Calculated properties

Calculations on potassium azide in R-3m, rhombohedral with mBJ yield a theoretical band gap of 6.02 eV.

With hybrid DFT (HSE06), we obtain for CsRbHOCl in P1, triclinic (biaxially strained by +1.5% in the (001) plane) a theoretical band gap of 4.62 eV.

Calculations on Hg3Ga3Sb2AsTe3 in Cm, monoclinic with hybrid DFT (HSE06) yield a theoretical band gap of 0.00 eV.

With HSE12s, we obtain for Zr3GeO8 in I-42m, tetragonal a theoretical band gap of 6.04 eV.

Calculations on chalcopyrite zinc silicon phosphide (-1% [110] uniaxial strain) with hybrid DFT (HSE06) yield a theoretical band gap of 2.08 eV. In experiments on ZnSiP2 (chalcopyrite, I-42d), the band gap is 2.13 eV (300 K, pseudodirect, undoped).

Calculations on In4GaSb5 in I-4, tetragonal with HSEsol yield a theoretical band gap of 0.24 eV. Measurements on Ga0.2In0.8Sb (alloy, F-43m) find a band gap of 0.23 eV (polycrystal, 300 K, electrical and optical).

Calculations on NbRu4Mo in P-6m2 with HISS yield a theoretical band gap of 0.00 eV.

Calculations on Ta3CrMo2 in P4/mmm with hybrid DFT (HSE06) yield a theoretical band gap of 0.00 eV.

With N12-SX, we obtain for LaAuZn2Ge in Imm2, orthorhombic a theoretical band gap of 0.00 eV.

Calculations on yttrium scandate in Imma, orthorhombic with hybrid DFT (HSE06) yield a theoretical band gap of 5.23 eV. Measurements on YScO3 (phase not stated) find a band gap of 5.8 eV (film, co-sputtered on Ge).

With SOGGA11, we obtain for wurtzite magnesium selenide in P63mc, hexagonal a theoretical band gap of 3.05 eV. As measured, MgSe (zinc blende, F-43m) has a band gap of 4.05 eV (300 K).

With DFT (PBEsol), we obtain for LiZrPdGa in I-4m2, tetragonal a theoretical band gap of 0.93 eV.

With TASK, we obtain for MoSTe in R3m (-1% biaxial strain in the (0001) plane) a theoretical band gap of 0.76 eV.

With hybrid DFT (HSE06), we obtain for ZrSnS2Se2 in Pm, monoclinic a theoretical band gap of 0.33 eV.

With PBEsol+D3(BJ), we obtain for NaSnAs in P63mc (remark: doubtful: the gap is so narrow that the bands may be crossed or inverted) a theoretical band gap of 0.06 eV. Experimentally, it has a band gap of 0.65 eV (powder, diffuse reflectance).

Calculations on TiWSi in P4/nmm, tetragonal (keeping the TiVSi lattice) with MVS yield a theoretical band gap of 0.00 eV.

With DFT (r2SCAN), we obtain for Cs3K2AuSb2 in R-3m, rhombohedral a theoretical band gap of 1.53 eV.

Calculations on K3Ag2AuF6 in C2/m with hybrid DFT (HSE06) yield a theoretical band gap of 4.18 eV.

Calculations on GeSb2Se4 in R-3m (-1.5% uniaxial strain along [0001]) with PBE0 yield a theoretical band gap of 0.85 eV.

With DFT (LDA), we obtain for Pb7SnS8 in Fm-3m a theoretical band gap of 0.00 eV.

Calculations on InGa2Te2Se in Cm, monoclinic (biaxially strained by +3% in the (001) plane) with HISS+SOC yield a theoretical band gap of 1.67 eV.

With rVV10, we obtain for BaCd3Se4 in P63/mmc, hexagonal a theoretical band gap of 0.46 eV.

Calculations on BaNi2P2 in I4/mmm, tetragonal (biaxially strained by +1.2% in the (001) plane) with hybrid DFT (HSE06) yield a theoretical band gap of 0.00 eV. Experiment gives unstrained BaNi2P2 (I4/mmm) a band gap of 0 eV (a metal, no gap).

Calculations on DyCu3Ga2 in P6/mmm, hexagonal with LDA+U yield a theoretical band gap of 0.00 eV.